Calculated properties

Calculations on Si2CGe [R3m] with GFN1-xTB (tight binding) yield a volume of 16.6 Å³/atom.
With B3LYP, we obtain for NaCsSe [P4/nmm] a calculated band gap of 2.64 eV.
Calculations on ZrPtSi [Pnma] (+2.25% (001) biaxial strain) with GGA-PBEsol yield a longest distance from Si to its first shell of neighbours of 2.869 Å and a strain normal to the (001) plane of -1.480 %.
Calculations on face-centered cubic Ir with GGA-PBE yield an elastic constant C44 of 257.6 GPa. In the lab, it shows a C44 of 270 GPa (0 K).
With GGA-PBEsol, we obtain for Hg2Mn3O5 [I4/mmm] a volume of 12.7 Å³/atom.
Calculations on 1T-PtSe2 [P-3m1] with PBE+D3(BJ) yield a lowest optical phonon at the zone centre (negative if imaginary) of 160.1 cm⁻¹.
Calculations on CuPt-ordered GaSb0.5As0.5 [R3m] with GGA-PBEsol yield a volume of 25.6 Å³/atom.
With r²SCAN, we obtain for HfTaC2 [Cm] (in the unit cell of HfZrC2) a mean distance to the nearest neighbour of 2.319 Å and a mean distance from the Ta site to its 6 nearest neighbours of 2.325 Å.
Calculations on SiGe2N4 [I-42d] (-1.5% (001) biaxial strain) with GGA-PBEsol yield an energy relative to the unstrained cell of 4.316 meV/atom and a mean in-plane stress, positive in tension of -4.129 GPa.
Calculations on BaBi2Co2O7 [C2] with r²SCAN yield a magnetic moment of 0.00 μB/atom.
With GGA-PBEsol, we obtain for ordered Mg0.5Zn0.5O [P3m1] (-1.5% (0001) biaxial strain) a static dielectric constant of 7.4.
With GGA-PBE, we obtain for Rb2Sn2O5 [P4/mmm] (remark: without LO-TO splitting) a highest zone-center phonon of 598 cm-1.
With GGA-PBEsol, we obtain for Mg4SnSiO8 [P3m1] (+1.5% uniaxial strain along [0001], other dimensions held) a hole mass (harmonic mean over directions) of 3.491 m_e, an energy relative to the unstrained cell of 2.151 meV/atom and a uniaxial stress, positive in tension of 4.457 GPa.
With GFN1-xTB (tight binding), we obtain for SnSi3 [R3m] (+3% uniaxial strain along [0001]) a volume of 24.4 Å³/atom.
Calculations on AlInN2 [P3m1] with PET-OMAD-S (machine-learned potential) yield a formation energy of -0.65 eV/atom.
With TPSS, we obtain for BaPbSn2O6 [P4/mmm] (at 5 GPa) a calculated smallest direct gap of 2.549 eV.